Q: What does GGA-PBEsol give for LiBe<sub>2</sub>SnGe (P4/nmm, #129) (remark: doubtful)?
A: The N(E) within ~0.2 eV of E<sub>F</sub> is 0.171 states/eV per atom.

Task: estimate the LDA result for Ag<sub>2</sub>PdSn (Pm, #6).
Answer: N(E) within ~0.2 eV of E<sub>F</sub> 0.393 states/eV per atom

Q: What does GGA-PBEsol give for Hf<sub>5</sub>CN<sub>4</sub> (R-3m, #166) (-1.2% (0001) biaxial strain)?
A: The N(E) within ~0.2 eV of E<sub>F</sub> is 0.289 states/eV per atom, the E(ε) − E(0) is 5.602 meV/atom and the average of the two in-plane principal stresses (tension taken as positive) is -6.166 GPa.

Task: estimate the optB86b-vdW result for MnCo (Pm-3m, #221).
Answer: N(E) within ~0.2 eV of E<sub>F</sub> 0.906 states/eV per atom, Fermi velocity averaged over the Fermi surface 3.185 10⁵ m/s, spin polarization near E<sub>F</sub> 80.25 %, modulus of rigidity (Hill average) 108.1 GPa, VRH Young's modulus 277.0 GPa and elastic tensor component C<sub>11</sub> 315.5 GPa

Q: What does GGA-PBEsol give for Pt<sub>2</sub>InP (Pmn2<sub>1</sub>, #31) (+2% uniaxial deformation along [001])?
A: The N(E) within ~0.2 eV of E<sub>F</sub> is 0.305 states/eV per atom, the E(ε) − E(0) is 2.865 meV/atom and the axial stress under uniaxial loading (tensile positive) is 2.691 GPa.

Task: estimate the GGA-PBEsol result for fcc Co.
Answer: N(E) within ~0.2 eV of E<sub>F</sub> 1.120 states/eV per atom, Fermi velocity averaged over the Fermi surface 3.857 10⁵ m/s, spin polarization near E<sub>F</sub> -73.16 %, modulus of rigidity (Hill average) 120.4 GPa, VRH Young's modulus 311.7 GPa and elastic tensor component C<sub>44</sub> 171.3 GPa
Measurements on it find a Young's modulus of 199.7 GPa (β (fcc), 298 K) and a C44 of 92 GPa (298 K). Measurements on Co (P63/mmc) find a shear modulus of 78.5 GPa (298 K).

Q: What does optB88-vdW give for Ni<sub>3</sub>Cu<sub>3</sub>Sn<sub>2</sub> (Amm2, #38) (+0.75% (001) biaxial strain)?
A: The N(E) within ~0.2 eV of E<sub>F</sub> is 0.518 states/eV per atom.

Q: What does optB88-vdW give for NbCd (Pmma, #51) (+1% biaxial (001) strain at constant perpendicular cell length)?
A: The N(E) within ~0.2 eV of E<sub>F</sub> is 0.842 states/eV per atom and the Fermi velocity averaged over the Fermi surface is 3.615 10⁵ m/s.

Task: estimate the GGA-PBE result for B2 ScAg (Pm-3m, #221).
Answer: N(E) within ~0.2 eV of E<sub>F</sub> 0.861 states/eV per atom, Fermi velocity averaged over the Fermi surface 4.309 10⁵ m/s, modulus of rigidity (Hill average) 33.66 GPa, VRH Young's modulus 88.75 GPa, elastic tensor component C<sub>11</sub> 111.0 GPa and elastic tensor component C<sub>12</sub> 66.50 GPa

Q: What does GGA-PBEsol give for HfTiSi<sub>2</sub> (P2<sub>1</sub>/m, #11)?
A: The N(E) within ~0.2 eV of E<sub>F</sub> is 0.273 states/eV per atom.

Task: estimate the LDA result for CoZnAsBr (R3m).
Answer: N(E) within ~0.2 eV of E<sub>F</sub> 0.357 states/eV per atom and Fermi velocity averaged over the Fermi surface 3.636 10⁵ m/s

Q: What does WC give for Zn<sub>2</sub>PH (P-6m2, #187) (at 6 GPa)?
A: The N(E) within ~0.2 eV of E<sub>F</sub> is 0.073 states/eV per atom.

Task: estimate the PBE+rVV10L result for fcc Cu.
Answer: N(E) within ~0.2 eV of E<sub>F</sub> 0.297 states/eV per atom and Fermi velocity averaged over the Fermi surface 10.98 10⁵ m/s

Task: estimate the GGA-PBE result for Pd2CuSn (P-6m2) (on the lattice of Au2CuSn).
Answer: N(E) within ~0.2 eV of E<sub>F</sub> 0.555 states/eV per atom and Fermi velocity averaged over the Fermi surface 5.387 10⁵ m/s

Q: What does PBE+D3(BJ) give for ZnSnPBi (Pmm2)?
A: The N(E) within ~0.2 eV of E<sub>F</sub> is 0.179 states/eV per atom and the Fermi velocity averaged over the Fermi surface is 4.016 10⁵ m/s.

Q: What does r²SCAN give for MnSi (F-43m)?
A: The N(E) within ~0.2 eV of E<sub>F</sub> is 0.470 states/eV per atom, the Fermi velocity averaged over the Fermi surface is 5.773 10⁵ m/s, the spin polarization near E<sub>F</sub> is -5.68 % and the maximum atom-resolved spin moment is 3.181 μ_B.
Measurements on MnSi (cubic B20, P213) find an ordered moment of 0.4 μB (for Mn, 0 K).